formula, space group, system, theory, remark, result, experiment
zirconium hafnium nitride Zr2HfN3, P-3m1, -, DFT (PBEsol), without LO-TO splitting, ω_max(Γ) 527 cm-1, -
hexagonal iron germanide, -, -, DFT-LDA, -, calculated band gap 0.00 eV, "band gap = 0 eV (hexagonal kagome (CoSn type), metallic, no gap)"
indium gallium aluminum phosphide In3Ga2Al3P8, Cm, -1.5% biaxial strain in the (001) plane, PBE0@PBE, -, calculated band gap 2.56 eV, -
Co2NiAgAl4, Pmmm, -1% uniaxial strain along [100], DFT (PBEsol), -, a 2.848 Å; b-axis lattice constant 5.781 Å; c 6.072 Å; density ρ 6.516 g/cc; mean distance to the closest neighbouring atom 2.477 Å; shortest center-to-vertex distance in the Al coordination polyhedron 2.417 Å, -
TaNbIr2, P4/mmm, "+1.6% biaxial strain in the (001) plane, other dimensions held", MACE-MPA-0 (machine-learned potential), -, min. optical phonon freq. at Γ (imag. as negative) 65.40 cm-1, -
B2 CoFe, Pm-3m, -, MACE-MPA-0 (machine-learned potential), -, polycrystalline longitudinal elastic wave velocity v_l 6.648 km s⁻¹; polycrystalline shear wave velocity 3.697 km s⁻¹; Debye temperature Θ_D from the average sound velocity 540.6 K, -
cubic Laves phase V2Zr, -, -, PET-OMat-S (machine-learned potential), -, E_form 0.04 eV atom⁻¹, -
Pt2SSeTe2, Pm, +2% biaxial strain in the (001) plane, rev-vdW-DF2, -, longest S–X distance (X = first-shell neighbor) 2.531 Å; strain component in the direction normal to (001) -1.390 %, -
titanium nickel arsenide TiNi4As2, P4_2/mnm, +1.5% uniaxial strain along [110], DFT (PBEsol), -, avg. transverse strain ε_T -0.479 %, -
magnesium indium aluminum oxide MgInAlO4, R3m, -1% uniaxial strain along [1-100], DFT (PBE), -, calculated band gap 2.49 eV, -
cubic strontium hafnate, Pm-3m, -, SCAN, -, volume 13.9 A^3/atom, -
lithium sodium arsenide Li2NaAs, Fm-3m, -, r2SCAN+D3(BJ), -, E_form -0.75 eV atom⁻¹, -
tin lanthanum titanium oxide SnLa2TiO6, R-3, -, PBE+U, -, calculated lowest direct band-gap energy E_dir 1.578 eV, -
1T-HfSe2, P-3m1, -, GW (G0W0 from LDA), -, calculated band gap 0.77 eV, "band gap = 1.13 eV (CdI2 type, indirect, optical absorption)"
Cd2Mn2O7, Fd-3m, -, HSE03, -, calculated band gap 0.00 eV, -
lanthanum scandate (LaScO3), P3m1, -, SevenNet-l3i5+D3(BJ) (machine-learned potential), doubtful: the cell is unstable against strain in DFT, elastic tensor component C11 168.8 GPa; elastic tensor component C12 148.6 GPa; elastic tensor component C13 73.76 GPa; elastic tensor component C33 126.4 GPa; elastic tensor component C44 56.07 GPa, -
lanthanum yttrium titanium oxide La2YTi3O9, P-3m1, -, MACE-MPA-0 (machine-learned potential), -, min. optical phonon freq. at Γ (imag. as negative) -182.8 cm-1, -
tantalum molybdenum selenide TaMoSe4, -, two-dimensional crystal, PET-OMat-S (machine-learned potential), -, E_form -0.74 eV atom⁻¹, -
strontium niobium titanium oxide Sr2NbTiO6, P4/mmm, -, RPBE, -, E_form -3.04 eV atom⁻¹, -
Pt-Ni-Al compound PtNiAl3, P3m1, -1% biaxial strain in the (11-20) plane, DFT (PBEsol), -, a 4.086 Å; c 4.990 Å; density ρ 7.639 g/cc; mean distance to the closest neighbouring atom 2.447 Å; shortest center-to-vertex distance in the Pt coordination polyhedron 2.476 Å; longest Pt–X distance (X = first-shell neighbor) 2.829 Å, -
indium gallium aluminum selenide InGa2AlSe4, P3m1, -1% biaxial strain in the (0001) plane, PBE+D3(BJ), -, a 3.782 Å; c 32.66 Å; density ρ 4.903 g/cc; mean distance to the closest neighbouring atom 2.505 Å; shortest center-to-vertex distance in the In coordination polyhedron 2.608 Å; longest In–X distance (X = first-shell neighbor) 2.654 Å, -
Zr5CN4, I4/m, -, MACE-MPA-0 (machine-learned potential), -, volume 12.4 A^3/atom, -
Sc2O2Se, I4/mmm, -, DFT (PBE), -, E_form -2.87 eV atom⁻¹, -
cobalt nickel silicide CoNiSi2, P2_1, -, DFT-LDA, -, volume 10.5 A^3/atom, -